First-principles data

* InSc2AlO6 (space group R3): MACE-MPA-0 (machine-learned potential) volume 11.4 Å³/atom
* Sr2Cu6P5 (space group I4/mmm), arsenic dopant on a phosphorus site (site 3 of 3), 20% As-doped: TPSS density of states within about 0.4 eV of the Fermi level 0.240 states/eV per atom
* Be3Mn (111) (space group Pm-3m), thickness t = 9.3 Å: DFT (PBEsol) surface energy 2.74 J/m2
* Cr2In (110) (space group I4/mmm), thickness t = 4.3 Å: DFT (LDA) (remark: doubtful: it includes the strain energy of another functional's geometry) surface energy 1.66 J/m2
* K2PtH4 (space group I4/mmm): DFT (PBEsol) volume 17.8 Å³/atom
* WMoSTe3 (space group P3m1), neutral S vacancy, 24-atom cell, from the pure elements: DFT (r2SCAN) (remark: doubtful: it includes the strain energy of another functional's geometry) formation energy 3.50 eV
* TiPN3 (space group Amm2), neutral nitrogen vacancy (next to 1 P), supercell of 30 atoms: DFT (PBEsol) largest shift of a host atom 0.341 Å
* VO2 (space group Pnma): DFT (PBEsol) formation energy -2.43 eV/atom; vs measured: VO2 (P21/c): formation enthalpy = -172 kcal/mol (298 K)
* ordered Zr0.2Ti0.8N (space group I4/m), neutral nitrogen vacancy (next to 5 Ti and 1 Zr), supercell of 30 atoms: DFT (PBEsol) density of states within about 0.4 eV of the Fermi level 0.432 states/eV per atom
* TiMn2 Laves phase, hafnium dopant on a titanium site, 8.33% Hf-doped: DFT (PBEsol) lattice constant a 4.686 Å, lattice constant c 7.744 Å, mean distance from the doped site to its 16 nearest neighbours 2.815 Å, change in volume per atom 0.894 %
* WMoCuAl5 (space group Cmmm), neutral antisite molybdenum on the tungsten sublattice, (110) biaxial strain ε = +1.5% (indexed on the ordered crystal's axes), 32 atoms per cell: DFT (PBE) mean outward shift of the defect site's first shell of neighbours 0.002 Å, largest shift of a host atom 0.011 Å
* Y2Sc2In3N7 (space group Imm2): DFT (r2SCAN) mean electronic relative permittivity 8.488, long-wavelength refractive index (mean over directions) 2.913
* YAl2N3 (space group P2_1/m), oxygen dopant on a nitrogen site (next to 3 Al and 3 Y), on 1 of 12 sublattice sites: DFT (r2SCAN) lattice constant a 5.687 Å, lattice constant b 3.014 Å, lattice constant c 7.468 Å, mean distance from the doped site to its 6 nearest neighbours 2.277 Å, change in volume per atom -1.195 %
* AlSb (110) (space group F-43m), thickness t = 4.4 Å: HSE06@PBE calculated smallest direct gap 2.185 eV; vs measured: bulk AlSb (zincblende, F-43m): smallest direct gap = 2.39 eV (at zone centre, extrapolated to 0 K)
* epsilon-TaN (10-10) (space group P-62m), thickness t = 12.0 Å: DFT (LDA) work function 4.15 eV; vs measured: TaN (phase not stated): work function = 4.3 eV (film, approximate, gate metal)
* ilmenite-type MgGeO3 (space group R-3), (11-20) surface, 9.9 Å film: HSE06@PBE calculated smallest direct gap 4.364 eV; vs measured: bulk MgGeO3 (Pbca): optical gap = 5.68 eV (polycrystal, 295 K, diffuse reflectance)